DFT results

When BN (hexagonal (h-BN), P63/mmc) is measured, the smallest direct gap is 6.4 eV (film, 300 K, photocurrent spectroscopy). DD-PBE0 gives hexagonal BN (applied [0001]–[1-100] shear of +4.5%) a calculated smallest direct gap of 6.674 eV.